## Co3 Fe4 Ni1 in Cmmm, +0.75% uniaxial strain parallel to [010]
PBE results
magnetic moment: 2.12 μ_B/atom

## As1 Bi1 Ga2 in P-4m2, -2.25% (110) biaxial strain, out-of-plane dimension fixed
SevenNet-0 (machine-learned potential) results
strain energy: 8.614 meV/atom
mean in-plane stress (negative in compression): -2.291 GPa

## B2 O7 Sr1 Ti2 in R32, +3% [11-20] uniaxial strain, lateral dimensions fixed
LDA+U results
magnetic moment: 0.17 μ_B/atom

## Ge1 Sb1 in P4/mmm
MACE-MPA-0 (machine-learned potential) results
formation energy per atom: 0.23 eV per atom

## ordered VTa<sub>0.5</sub>Nb<sub>0.5</sub>O<sub>4</sub> in Immm, +0.8% uniaxial strain parallel to [001]
PBE results
average DOS within approximately ±0.4 eV of the Fermi level: 0.511 states/eV per atom
degree of spin polarisation around E<sub>F</sub>: 87.05 %
maximum site-projected spin moment: 1.675 μB
strain energy: 0.614 meV/atom
uniaxial stress σ (positive in tension): 2.465 GPa

## WO3 in P4/nmm
LDA results
mean atomic volume: 13.6 Å³ per atom
measured: volume = 13.83 Å³/atom (diffraction)

## rock-salt EuS in Fm-3m
TPSS results
mean Fermi speed: 1.413 10⁵ m/s
maximum site-projected spin moment: 6.402 μB

## Ba2PbSnO6 in P4/mmm, -1.5% uniaxial strain along [100]
PBEsol results
strain energy: 2.220 meV/atom
uniaxial stress σ (positive in tension): -3.033 GPa

## S6 Sn1 Sr1 Ti2 in P4/mmm
r2SCAN results
average DOS within approximately ±0.2 eV of the Fermi level: 0.216 states/eV per atom

## Ag5 Bi1 In1 O6 in P312
LAK results
average DOS within approximately ±0.4 eV of the Fermi level: 0.154 states/eV per atom

## N4 Si2 Zr1 in Pm, +2% uniaxial strain parallel to [100]
PBE results
mean atomic volume: 12.6 Å³ per atom

## O3 Pb1 Sn2 in P4/nmm, +0.75% uniaxial strain parallel to [001]
rev-vdW-DF2 results
computed lowest direct bandgap: 1.417 eV

## Y2WN2O2 in P-6m2, at 2.5 GPa
PW91 results
average DOS within approximately ±0.2 eV of the Fermi level: 0.357 states/eV per atom

## wurtzite AlSb in P63mc, +1% biaxial strain in the (11-20) plane
HSE06@PBE results
computed lowest direct bandgap: 1.549 eV
measured: unstrained AlSb (F-43m): smallest direct gap = 2.22 eV (300 K, optical)

## HfZrO4 in P-4m2
PBE results
mean atomic volume: 11.3 Å³ per atom

## ordered BaZr<sub>0.5</sub>Ti<sub>0.5</sub>O<sub>3</sub> in Fm-3m
PBE results
remark: doubtful: it includes the strain energy of another functional's geometry
formation energy per atom: -3.17 eV per atom